ordered Ge₀.₅Si₂.₅N₄ in Pm, biaxial ε∥ = +1.5%, (001) plane; DFT (PBE); longest N bond length in the first coordination shell 1.858 Å; out-of-plane strain ε⊥ for the (001) orientation -1.082 %
α-Ti, pressure: 16 GPa; DFT (PBEsol); DOS within ~0.2 eV of EF 0.974 states/eV per atom; Fermi velocity averaged over the Fermi surface 2.930 10⁵ m/s; unscreened plasma energy averaged over polarisation directions 4.359 eV; in-plane Drude plasma frequency 4.277 eV; Drude plasma frequency for light polarized along c 4.519 eV; orientationally averaged ρλ figure of merit 10.26 10⁻¹⁶ Ω m² [measured: Ti (P63/mmc) at ambient pressure: plasma energy = 2.52 eV (Drude fit by eye to infrared optical constants)]
CdZn₅S₆ in R3m; DFT (PBEsol); hole eff. mass (directional harmonic avg.) 0.546 m_e
ordered Cs₀.₇₅Rb₀.₂₅Cl in P4/mmm; rSCAN (remark: doubtful: it includes the strain energy of another functional's geometry); energy measured from that of the Cmmm ordering with an unlike-pair fraction of 33% 0.491 meV atom⁻¹
CdSiNSb in P3m1; LAK; theoretical energy gap 0.00 eV
Hf₂TiC₃ in P3̄m1; PET-MAD-S 1.6 (machine-learned potential); bulk modulus B 222 GPa
Zn₃SeTe₂ in P3m1; HSEsol; theoretical direct band gap 1.454 eV
KNaIn₇ in P3m1; DFT (PBE); calculated density 5.294 g cm⁻³; mean nearest-neighbour (NN) spacing 3.194 Å; unit-cell parameter a 6.817 Å; lattice parameter c 6.748 Å; mean first-shell distance ⟨R⟩ for the In site 3.307 Å
CrAsS₄, freestanding sheet, +2.25% in-plane biaxial strain; SCAN (remark: not the ground state); largest on-site spin moment 2.934 Bohr magnetons
CsCdF2I in Pmmm, +1% biaxial strain in the (001) plane, other dimensions held; DFT (PBE); hole eff. mass (directional harmonic avg.) 0.755 m_e; energy difference ΔE with respect to the unstrained lattice 0.993 meV atom⁻¹; mean in-plane stress (negative in compression) 0.740 GPa
CoAl4 in Ccce; DFT (PBEsol); calculated density 3.428 g cm⁻³; mean nearest-neighbour (NN) spacing 2.384 Å; unit-cell parameter a 5.446 Å; unit cell dimension b 10.88 Å; lattice parameter c 5.456 Å; ⟨dNN⟩ (Co site, 8-fold coordination) 2.396 Å
zinc-blende HgSe; DFT-LDA; mean atomic volume 28.2 Å³/atom [measured: volume = 28.07 Å³/atom (diffraction)]
α-La₂S₃, biaxial ε∥ = +1.5%, (001) plane; DFT-LDA; energy difference ΔE with respect to the unstrained lattice 4.287 meV atom⁻¹; mean in-plane stress (negative in compression) 2.108 GPa
MoSeTe in P6̄m2; DFT-LDA (remark: doubtful: the gap is so narrow that the bands may be crossed or inverted); theoretical direct band gap 0.067 eV
Pt₂Al₃ in P3̄m1, pressure: 10 GPa; r2SCAN meta-GGA; unit-cell parameter a 4.133 Å; lattice parameter c 5.107 Å; calculated density 10.35 g cm⁻³; mean nearest-neighbour (NN) spacing 2.467 Å; distance from aluminum to the closest atom in its first coordination shell 2.451 Å; longest Al bond length in the first coordination shell 2.994 Å [measured: Pt2Al3 (Ni2Al3 type, P-3m1) at ambient pressure: a = 4.208, c = 5.172 Å; Pt2Al3 (phase not stated) at ambient pressure: density = 9.862 g/cm³ (phase stable below 1794 K, X-ray)]
Sr₂Ti₂O₃Se₃ in Cmmm; DFT (PBE); unit-cell parameter a 7.593 Å; unit cell dimension b 9.461 Å; lattice parameter c 5.215 Å; calculated density 4.928 g cm⁻³; mean nearest-neighbour (NN) spacing 2.369 Å; distance from oxygen to the closest atom in its first coordination shell 1.942 Å
Cs₄SnPI₃ in P6̄m2; DFT-LDA (remark: doubtful: it includes the strain energy of another functional's geometry); formation enthalpy -1.11 eV per atom
rock-salt InP in Fm3̄m; CHGNet 0.3.0 (machine-learned potential); mean atomic volume 21.2 Å³/atom [measured: InP (F-43m): volume = 25.03 Å³/atom (diffraction)]
BaSrZrSnO₆ in F4̄3m, biaxial ε∥ = -1.2%, (001) plane; HSE06@PBE; theoretical direct band gap 6.311 eV
ordered Sn₀.₅Ge₀.₅S₂, freestanding sheet, fixed SnGeSe₄ cell; DFT (PBE); theoretical direct band gap 1.151 eV
Sn₂HfRuO₆ in I4/m; MACE-MPA-0 (machine-learned potential); mean atomic volume 13.2 Å³/atom
YGe₃ in Cmcm; DFT-LDA; mean atomic volume 19.5 Å³/atom
Pb₃ZrTi₂O₉ in Pmm2, biaxial ε∥ = -0.5%, (001) plane; DFT (PBEsol); longest Ti bond length in the first coordination shell 2.007 Å; out-of-plane strain ε⊥ for the (001) orientation 1.048 %
Co₃InPbS₂ in R3̄m, biaxial ε∥ = -4.5%, (0001) plane; DFT (PBEsol); mean atomic volume 14.6 Å³/atom